{"formula": "LiSr4Tl12", "sg": "Im-3m, no. 229", "xc": "r2SCAN", "average volume per atom [Å³/atom]": 29}
{"formula": "claudetite arsenic(III) oxide", "xc": "r2SCAN", "average volume per atom [Å³/atom]": 17, "experiment": "volume = 15.41 Å³/atom (diffraction)"}
{"formula": "Li4Mg5Ta2O12", "sg": "C2, no. 5", "xc": "r2SCAN", "average volume per atom [Å³/atom]": 10}
{"formula": "La2BiTaO7", "sg": "C2221", "xc": "PBEsol", "average volume per atom [Å³/atom]": 15}
{"formula": "AlV2O4", "sg": "Imma, no. 74", "xc": "r2SCAN", "average volume per atom [Å³/atom]": 10, "experiment": "AlV2O4 (Fd-3m): volume = 9.82 Å³/atom (diffraction)"}
{"formula": "Hf2W3Re", "sg": "R-3m", "xc": "r2SCAN", "average volume per atom [Å³/atom]": 18}
{"formula": "SrB6C15N3", "sg": "P-6, no. 174", "xc": "r2SCAN", "average volume per atom [Å³/atom]": 13}
{"formula": "LaPt2B", "sg": "P4/nmm, no. 129", "xc": "r2SCAN", "average volume per atom [Å³/atom]": 18, "experiment": "LaPt2B (P6222): volume = 17.38 Å³/atom (diffraction)"}
{"formula": "Ag4Ru4O13", "sg": "F-43m", "xc": "r2SCAN", "average volume per atom [Å³/atom]": 12}
{"formula": "Sr5La2Pd17", "sg": "P-3m1, no. 164", "xc": "r2SCAN", "average volume per atom [Å³/atom]": 20}
{"formula": "CdTi9S16", "sg": "P-3m1", "xc": "r2SCAN", "average volume per atom [Å³/atom]": 19}
{"formula": "Ca7Ag16CdTe16", "sg": "P-3m1, no. 164", "xc": "HSEsol", "average volume per atom [Å³/atom]": 26}
{"formula": "Se2S7", "sg": "C2, no. 5", "xc": "r2SCAN+rVV10", "average volume per atom [Å³/atom]": 30}
{"formula": "Bi2Si3S9", "sg": "P6_3/m, no. 176", "xc": "HSE06+D3", "average volume per atom [Å³/atom]": 25}
{"formula": "Ag3CrF6", "sg": "R-3c, no. 167", "xc": "r2SCAN", "average volume per atom [Å³/atom]": 14}
{"formula": "CsSc2ZrSbTe3", "sg": "R3m, no. 160", "xc": "r2SCAN", "average volume per atom [Å³/atom]": 31}
{"formula": "Ba2(PO4)I", "sg": "Pbca, no. 61", "xc": "r2SCAN+rVV10", "average volume per atom [Å³/atom]": 22}
{"formula": "Sc5Nb2B8C2H2", "sg": "R-3m, no. 166", "case": "spin-paired calculation", "xc": "r2SCAN", "average volume per atom [Å³/atom]": 10}
{"formula": "Mg2Ti3N2", "sg": "P6_3/mmc, no. 194", "xc": "r2SCAN", "average volume per atom [Å³/atom]": 14}
{"formula": "Pt4Cu3", "sg": "P6_3/mmc, no. 194", "xc": "r2SCAN", "average volume per atom [Å³/atom]": 14}
{"formula": "MgInO(PO4)", "sg": "P-1, no. 2", "xc": "r2SCAN+rVV10", "average volume per atom [Å³/atom]": 11}
{"formula": "La3Al4", "sg": "Cmcm", "xc": "r2SCAN", "average volume per atom [Å³/atom]": 28}
{"formula": "Ba7Ca16HgBr48", "sg": "Cm", "xc": "r2SCAN0", "average volume per atom [Å³/atom]": 37}
{"formula": "Zr4O11H6", "sg": "C2", "xc": "r2SCAN", "average volume per atom [Å³/atom]": 10}
{"formula": "Ba3GaTe4Cl", "sg": "I4/mcm, no. 140", "xc": "r2SCAN+rVV10", "average volume per atom [Å³/atom]": 35}
{"formula": "KCu2ScAl2Si2O12", "sg": "P-1, no. 2", "xc": "r2SCAN+U", "average volume per atom [Å³/atom]": 13}
{"formula": "Ti8Ge16O47Se", "sg": "P1", "xc": "HSE06", "average volume per atom [Å³/atom]": 13}
{"formula": "Sr2HfZrO6", "sg": "R-3", "xc": "PBE0", "average volume per atom [Å³/atom]": 14}
{"formula": "TaWC2", "sg": "P6_3/mmc, no. 194", "xc": "r2SCAN", "average volume per atom [Å³/atom]": 11}
{"formula": "KLiDy2Mo4O16", "sg": "C2/c, no. 15", "xc": "r2SCAN+rVV10", "average volume per atom [Å³/atom]": 13}
{"formula": "InHf4S8", "sg": "P-3m1, no. 164", "xc": "r2SCAN", "average volume per atom [Å³/atom]": 27}
{"formula": "cubic perovskite RbPaO3", "xc": "r2SCAN", "average volume per atom [Å³/atom]": 17}